First-principles data

With r²SCAN, we obtain for tetragonal As2 Th1 (#129) a density of 8.73 g/cm³, an energy above competing phases of 14 meV/atom, a cohesive energy of 5.10 eV/atom and a states at Fermi level of 0.30 per eV per atom.
With r²SCAN, we obtain for cubic Laves phase PrPt₂ a density of 14.92 g/cm³, an energy above competing phases of -56 meV/atom and a states at Fermi level of 0.26 per eV per atom.
Calculations on orthorhombic Fe1 Ge1 Li1 O4 (#62) (ion: Li, by: vacancy, directions: 1) with a search for hops corrected in HSE06 (with a learned potential, which alone relaxed some or all structures) yield a migration barrier for Li by vacancies along the easiest path, by HSE06 of 0.15 eV.
Calculations on monoclinic Al2 Ba1 O6 Zr1 (#15) with r²SCAN yield a bulk modulus of 94 GPa.
Calculations on a (11-20)-oriented surface of hexagonal B1 Bi3 O9 Te1 (#173) with r²SCAN yield a semilocal ionisation energy of 6.31 eV and a semilocal electron affinity of 2.98 eV.
With r²SCAN, we obtain for cubic Pd4 Ti1 Zn3 (#229) a volume of 14.4 Å³ per atom.
Calculations on tetragonal Li2 Mg1 Si1 Te4 (#121) with r2SCAN+rVV10 yield a density of 4.01 g/cm³, an energy above competing phases of 26 meV/atom and a cohesive energy of 3.20 eV/atom.
With r²SCAN, we obtain for D8m Mo₅Si₃ a volume of 14.2 Å³ per atom. As measured, it has a volume of 14.17 Å³/atom (diffraction).
Calculations on orthorhombic Mo1 Na2 Nb2 O6 (#20) with G0W0@r2SCAN (with r2SCAN's spin-orbit coupling added) yield a theoretical least direct gap by G0W0 with spin-orbit coupling of 2.06 eV and a theoretical excess of the least direct gap over the band gap by G0W0 with spin-orbit coupling of 0.00 eV.
Calculations on triclinic Ga1 S2 (#2) with r2SCAN+rVV10 yield a net moment of 0.00 μB per atom.
With r²SCAN, we obtain for cubic Lu2 Se3 (#206) an energy of formation of -2.06 eV per atom.
With r²SCAN, we obtain for Ta2NbW6Os (P4/mmm) an energy of formation of -0.14 eV per atom.
With r²SCAN, we obtain for a (20-21)-oriented surface of hexagonal Hf2 Hg1 Lu1 N2 (#194) a surface energy of 1.73 J/m².
With r²SCAN, we obtain for a (01-12)-oriented surface of rhombohedral Ba3 Ir2 O9 (#167) a surface energy of 0.51 J/m².
With r²SCAN, we obtain for a (10-2)-oriented surface of monoclinic Al3 Mo8 N16 (#10) a surface energy of 1.29 J/m².
With r²SCAN, we obtain for rhombohedral Ca3 H1 Si8 (#166) a shear modulus of 50 GPa and a Young's modulus of 121 GPa.
With r²SCAN, we obtain for tetragonal Ge1 Ru3 (#123) a density of 11.49 g/cm³, an energy above competing phases of 174 meV/atom, a cohesive energy of 5.64 eV/atom and a states at Fermi level of 0.64 per eV per atom.
With r2SCAN+rVV10, we obtain for a (201)-oriented surface of orthorhombic Ir1 Te4 Y1 (#62) a surface energy of 0.62 J/m².
Calculations on Hᵢ in triclinic Mo3 S4 Zn1 (#1) with the study of a defect (r2SCAN, against HSE06's band edges) yield a defect's formation energy in mid-gap, under the growth that favours it of 1.40 eV.
With r2SCAN0, we obtain for monoclinic Cr1 F32 Sr3 Y8 (#8) an energy above competing phases of 56 meV/atom.
Calculations on tetragonal Mn1 Si1 (#123) with r²SCAN yield an energy of formation of -0.17 eV per atom. In experiments on Mn1 Si1 (P213), the formation enthalpy is -60 kJ/mol, or -0.311 eV/atom.
With PBEsol, we obtain for a (110)-oriented surface of tetragonal Co1 Nb2 Os1 Sn2 (#122) (treated as non-magnetic) a work function of 4.37 eV.
With r²SCAN, we obtain for the (11-22) surface of Nb10Ge7 (P-31m) a surface energy of 1.91 J/m².
Calculations on orthorhombic B3 K1 O6 Sr1 (#20) with r²SCAN yield a density of 2.60 g/cm³ and a cohesive energy of 6.15 eV/atom.
With HSE06, we obtain for MgNi7Hf4O16 (R-3m) a theoretical band gap of 4.40 eV.
With r2SCAN+rVV10, we obtain for a (100)-oriented surface of monoclinic B4 C4 Li2 Mg1 (#15) a semilocal electron affinity of 0.67 eV and a semilocal ionisation energy of 1.96 eV.
Calculations on Li_{Mg} in trigonal Br36 Hf1 Mg6 Pd5 (#150) with the study of a defect (r2SCAN+rVV10, against HSE06's band edges, with one trapped carrier's self-interaction removed) yield a dopant's formation energy in mid-gap of 0.85 eV.
Calculations on orthorhombic O3 W1 (#62) with HSE06+D3 yield an energy of formation of -1.97 eV per atom. Experimentally, O3 W1 (P21/c) has a formation enthalpy of -842.9 kJ/mol.
With r²SCAN, we obtain for cubic Ir1 K1 O6 Sr1 Ta1 (#216) an energy of formation of -2.38 eV per atom.
With r²SCAN, we obtain for trigonal C1 Co3 Cu5 (#164) a density of 8.77 g/cm³, an energy above competing phases of 111 meV/atom, a cohesive energy of 4.47 eV/atom and a states at Fermi level of 0.53 per eV per atom.
Calculations on cubic As1 S3 (#199) with G0W0@r2SCAN (with r2SCAN's spin-orbit coupling added) yield a theoretical least direct gap by G0W0 with spin-orbit coupling of 3.51 eV and a theoretical excess of the least direct gap over the band gap by G0W0 with spin-orbit coupling of 0.03 eV.
Calculations on a (001)-oriented surface of triclinic Pd30 Rh6 Te23 (#1) with RPBE yield an adsorption energy of H by RPBE of -0.12 eV.